First-principles data

TlPdF3 (space group Fd-3m) by r2SCAN => atomic volume 17.6 Å³/atom
KScSe$_2$ (space group R$\bar{3}$m) by an optimally tuned hybrid (PBE-based, with a spin-orbit correction) => offset of the lowest direct gap above the band gap, calculated with the optimally tuned hybrid 0.88 eV
LaAuSn (space group F$\bar{4}$3m) by r2SCAN => atomic volume 28.2 Å³/atom
Pd$_3$BrCl$_5$ (space group Cm) by PET-MAD, harmonic (on a structure that the potential relaxed and DFT didn't) => lowest zone-center optical phonon frequency (MLIP, imaginary shown as negative) 18 cm⁻¹, highest zone-centre mode wavenumber from an ML force field neglecting LO/TO splitting 318 cm⁻¹, lowest cell-doubling zone-boundary phonon frequency (MLIP, imaginary modes shown as negative) -1 cm⁻¹, highest phonon wavenumber calculated with a machine-learning force field 328 cm⁻¹
Ce2NpO6 (space group P-3m1) by r2SCAN => B$_0$ 199 GPa
Mn3Pt4 (space group I4/mmm) by PBE => maximum atomic magnetic moment μ$_{max}$ 3.67 μB, μ_0M_s 0.00 T, absolute spin polarisation at the Fermi level 0.0 %, min(E$_{non}$-FM) − E$_{FM}$ -316 meV per magnetic atom
NaBaPtF (space group P4/nmm) by HSE06 => formation energy per atom -1.66 eV/atom
wolframite NiWO$_4$ by r2SCAN+U => ρ$_{calc}$ 7.91 g/cm³, decomposition energy (negative if stable) -61 meV atom⁻¹
CeRhAs (space group P$\bar{6}$m2) by r2SCAN => ρ$_{calc}$ 8.73 g/cm³, E$_{coh}$ 5.32 eV/atom, DOS at the Fermi level 0.607 per eV per atom
CaCu$_2$Si$_2$ (space group I4/mmm), treated as non-magnetic by r2SCAN => B$_0$ 101 GPa [experimental value: CaCu2Si2 (I4/mmm): bulk modulus = 93 GPa]
anti-K2NiF4-type Sr$_4$Sb$_2$O by diffusion Monte Carlo on cohesion (with LDA's fixed nodes, against r2SCAN+rVV10) => cohesive energy correction ΔE$_{coh}$ from diffusion quantum Monte Carlo -0.28 eV/atom
Na$_2$S$_2$O$_6$ (space group P321) by HSE06 => theoretical bandgap 7.06 eV
NaTl2LuF6 (space group C2/m) by HSE06 => magnetic moment 0.00 μ_B/atom
YPtP (space group P63/mmc) by HSE06 => formation energy per atom -1.54 eV/atom
double perovskite Ca₂FeMoO₆ by r2SCAN+U => magnetic moment 0.40 μ_B/atom [experimental value: net moment = 0.36 μB/atom (give or take 0.1, with Fe on 4% of the Mo sites, at 5 K, by SQUID magnetometry, on a polycrystal)]
TiRuP (space group Pnma) by r2SCAN => ρ$_{calc}$ 7.28 g/cm³, decomposition energy (negative if stable) -77 meV atom⁻¹, E$_{coh}$ 5.90 eV/atom, DOS at the Fermi level 0.72 per eV per atom
CuAgTl₂Te₂ (space group P2₁/m, No. 11) by r2SCAN+rVV10 => atomic volume 25.8 Å³/atom
Mn$_2$Pd$_4$AlSb (space group P4/mmm) by r2SCAN => magnetic moment 1.07 μ_B/atom
MgNiO$_2$ (space group P4/mmm) by PBE => atomic volume 9.4 Å³/atom
V2OsIr2Zn (space group P-4m2) by r2SCAN => B$_0$ 271 GPa
perovskite NaMnF$_3$ by r2SCAN+U => atomic volume 12.6 Å³/atom [experimental value: volume = 12.76 Å³/atom (diffraction)]
NH$_4$F (space group P$\bar{4}$3m) by diffusion Monte Carlo on cohesion (with LDA's fixed nodes) => cohesive energy E$_{coh}$ from diffusion quantum Monte Carlo 3.44 eV/atom
PdSbTe (space group P213) by PBE => ρ$_{calc}$ 8.07 g/cm³, decomposition energy (negative if stable) -30 meV atom⁻¹, E$_{coh}$ 3.30 eV/atom, DOS at the Fermi level 0.47 per eV per atom
K$_2$AgRhF$_6$ (space group Cc) by PBEsol => atomic volume 15.7 Å³/atom
YbCoIn5 (space group P4/mmm) by r2SCAN => atomic volume 21.9 Å³/atom [experimental value: volume = 22.07 Å³/atom (diffraction)]
YZrMn$_4$ (space group F$\bar{4}$3m) by r2SCAN => maximum atomic magnetic moment μ$_{max}$ 3.54 μB, μ_0M_s 0.00 T, absolute spin polarisation at the Fermi level 0.0 %
Li$_3$NbS$_4$ (space group I$\bar{4}$2m) by HSE06 => atomic volume 21.7 Å³/atom
Na2AuAs (space group Cmcm) by HSEsol => theoretical min. direct gap 0.73 eV, ρ$_{calc}$ 5.96 g/cm³, decomposition energy (negative if stable) -71 meV atom⁻¹
BaCo$_2$O$_4$ (space group Cmce) by r2SCAN+U => maximum atomic magnetic moment μ$_{max}$ 2.72 μB, μ_0M_s 0.00 T, min(E$_{non}$-FM) − E$_{FM}$ -221 meV per magnetic atom
LiLuO2 (space group P3m1) by HSE06 => theoretical min. direct gap 5.88 eV
CsRbPaF$_7$ (space group Cmme) by r2SCAN+rVV10 => magnetic moment 0.00 μ_B/atom
CrWI$_2$Cl$_4$ (space group P$\bar{1}$) by r2SCAN => ρ$_{calc}$ 4.20 g/cm³, decomposition energy (negative if stable) 92 meV atom⁻¹, E$_{coh}$ 3.31 eV/atom